We ran r2SCAN+rVV10 with independent particles and HSE06's gap, at long wavelengths on BaAl<sub>4</sub>Te<sub>7</sub> (Pmn2<sub>1</sub>, #31) (gap: HSE06, wavelength: 450, thickness: 500) and found that its independent-particle refractive index in the long-wavelength limit is 2.66 and its long-wavelength birefringence in the independent-particle approximation is 0.082.
When LiPbF<sub>3</sub> (P6<sub>3</sub>, #173) (gap: HSE06, wavelength: 589, thickness: 500) is calculated with r2SCAN+rVV10 with independent particles and HSE06's gap, at long wavelengths, the independent-particle refractive index in the long-wavelength limit is 1.77 and the long-wavelength birefringence in the independent-particle approximation is 0.017.
When orthorhombic Sb<sub>2</sub>Se<sub>3</sub> (Pnma, #62) (gap: HSE06, wavelength: 589, thickness: 500) is calculated with r2SCAN+rVV10 with independent particles and HSE06's gap, at long wavelengths, the independent-particle refractive index in the long-wavelength limit is 3.89 and the long-wavelength birefringence in the independent-particle approximation is 0.683. When it is measured, the refractive index is 5.132 (at 633 nm, crystalline state, ellipsometry).
We ran r2SCAN with independent particles and HSE06's gap, at long wavelengths on GaTaO<sub>4</sub> (Cmmm, #65) (gap: HSE06, wavelength: 589, thickness: 500) and found that its independent-particle refractive index in the long-wavelength limit is 2.09 and its long-wavelength birefringence in the independent-particle approximation is 0.173.
We ran r2SCAN+rVV10 with independent particles and HSE06's gap, at long wavelengths on Ag<sub>3</sub>Au<sub>3</sub>Sb<sub>2</sub>S<sub>6</sub> (P1, #1) (gap: HSE06, wavelength: 589, thickness: 500) and found that its independent-particle refractive index in the long-wavelength limit is 3.04 and its long-wavelength birefringence in the independent-particle approximation is 0.122.
We ran r2SCAN+D4 with independent particles and HSE06's gap, at long wavelengths on LiH<sub>2</sub>PO<sub>4</sub>·H<sub>2</sub>O (P1, #1) (gap: HSE06, wavelength: 589, thickness: 500) and found that its independent-particle refractive index in the long-wavelength limit is 1.52 and its long-wavelength birefringence in the independent-particle approximation is 0.061.
When SnP<sub>7</sub> (R-3, #148) (gap: HSE06, wavelength: 589, thickness: 500) is calculated with r2SCAN with independent particles and HSE06's gap, at long wavelengths, the independent-particle refractive index in the long-wavelength limit is 2.80 and the long-wavelength birefringence in the independent-particle approximation is 0.129.
When MgCdSi2P4 (Pc) (gap: HSE06, wavelength: 589, thickness: 500) is calculated with r2SCAN with independent particles and HSE06's gap, at long wavelengths, the independent-particle refractive index in the long-wavelength limit is 2.88 and the long-wavelength birefringence in the independent-particle approximation is 0.032.
When TiGeTe2Se (Pnma) (gap: HSE06, wavelength: 589, thickness: 500) is calculated with r2SCAN+D4 with independent particles and HSE06's gap, at long wavelengths, the independent-particle refractive index in the long-wavelength limit is 4.40 and the long-wavelength birefringence in the independent-particle approximation is 1.529.
We ran r2SCAN with independent particles and HSE06's gap, at long wavelengths on vacancy-ordered double perovskite Rb<sub>2</sub>SnCl<sub>6</sub> (Fm-3m, #225) (gap: HSE06, wavelength: 589, thickness: 500) and found that its independent-particle refractive index in the long-wavelength limit is 1.71 and its long-wavelength birefringence in the independent-particle approximation is 0.000. In the lab, it shows a refractive index of 1.665 (powder, at 589 nm, grain immersion in white light).
We ran r2SCAN+D4 with independent particles and HSE06's gap, at long wavelengths on C<sub>8</sub>H<sub>6</sub>O<sub>4</sub>S<sub>2</sub> (P-1, #2) (gap: HSE06, wavelength: 589, thickness: 500) and found that its independent-particle refractive index in the long-wavelength limit is 1.91 and its long-wavelength birefringence in the independent-particle approximation is 0.571.
When GaGe<sub>2</sub>Br<sub>7</sub> (P-1, #2) (gap: HSE06, wavelength: 589, thickness: 500) is calculated with r2SCAN+D4 with independent particles and HSE06's gap, at long wavelengths, the independent-particle refractive index in the long-wavelength limit is 2.07 and the long-wavelength birefringence in the independent-particle approximation is 0.063.
We ran r2SCAN with independent particles and HSE06's gap, at long wavelengths on LiCaP (Pnma, #62) (gap: HSE06, wavelength: 589, thickness: 500) and found that its independent-particle refractive index in the long-wavelength limit is 2.68 and its long-wavelength birefringence in the independent-particle approximation is 0.029.
When double perovskite Cs<sub>2</sub>BiCuCl<sub>6</sub> (gap: HSE06, wavelength: 589, thickness: 500) is calculated with r2SCAN+rVV10 with independent particles and HSE06's gap, at long wavelengths, the independent-particle refractive index in the long-wavelength limit is 2.12 and the long-wavelength birefringence in the independent-particle approximation is 0.000.
When CuGe<sub>4</sub>P<sub>3</sub> (Pc, #7) (gap: HSE06, wavelength: 589, thickness: 500) is calculated with r2SCAN with independent particles and HSE06's gap, at long wavelengths, the independent-particle refractive index in the long-wavelength limit is 3.74 and the long-wavelength birefringence in the independent-particle approximation is 0.032.
We ran r2SCAN with independent particles and G0W0's gap, at long wavelengths on Na<sub>2</sub>CaH<sub>4</sub> (Cmmm, #65) (gap: G0W0, wavelength: 589, thickness: 500) and found that its independent-particle refractive index in the long-wavelength limit is 1.62 and its long-wavelength birefringence in the independent-particle approximation is 0.038.
We ran r2SCAN+U with independent particles and r2SCAN+U's gap, at long wavelengths on MnFeO2 (C2/m) (gap: own, wavelength: 589, thickness: 500) and found that its independent-particle refractive index in the long-wavelength limit is 2.21 and its long-wavelength birefringence in the independent-particle approximation is 0.026.
When TlCa<sub>2</sub>TaO<sub>6</sub> (P2<sub>1</sub>/c, #14) (gap: HSE06, wavelength: 589, thickness: 500) is calculated with r2SCAN+rVV10 with independent particles and HSE06's gap, at long wavelengths, the independent-particle refractive index in the long-wavelength limit is 2.10 and the long-wavelength birefringence in the independent-particle approximation is 0.034.
We ran r2SCAN+U with independent particles and r2SCAN+U's gap, at long wavelengths on Li<sub>2</sub>CrVO<sub>4</sub> (C2/m, #12) (gap: own, wavelength: 589, thickness: 500) and found that its independent-particle refractive index in the long-wavelength limit is 2.25 and its long-wavelength birefringence in the independent-particle approximation is 0.428.
We ran r2SCAN+rVV10 with independent particles and HSE06's gap, at long wavelengths on K<sub>3</sub>Au(N<sub>3</sub>)<sub>2</sub> (P-3m1, #164) (gap: HSE06, wavelength: 589, thickness: 500) and found that its independent-particle refractive index in the long-wavelength limit is 1.87 and its long-wavelength birefringence in the independent-particle approximation is 0.388.
When LiMnVO<sub>4</sub> (Cmcm, #63) (gap: own, wavelength: 589, thickness: 500) is calculated with r2SCAN+U with independent particles and r2SCAN+U's gap, at long wavelengths, the independent-particle refractive index in the long-wavelength limit is 2.22 and the long-wavelength birefringence in the independent-particle approximation is 0.092.
When Mg4FeH6 (Cmmm) (gap: HSE06, wavelength: 589, thickness: 500) is calculated with r2SCAN with independent particles and HSE06's gap, at long wavelengths, the independent-particle refractive index in the long-wavelength limit is 3.02 and the long-wavelength birefringence in the independent-particle approximation is 0.769.
When Tl2MgO4 (P4122) (gap: HSE06, wavelength: 808, thickness: 500) is calculated with r2SCAN with independent particles and HSE06's gap, at long wavelengths, the independent-particle refractive index in the long-wavelength limit is 2.35 and the long-wavelength birefringence in the independent-particle approximation is 0.014.
When GePO2F5 (C2) (gap: HSE06, wavelength: 589, thickness: 500) is calculated with r2SCAN with independent particles and HSE06's gap, at long wavelengths, the independent-particle refractive index in the long-wavelength limit is 1.41 and the long-wavelength birefringence in the independent-particle approximation is 0.035.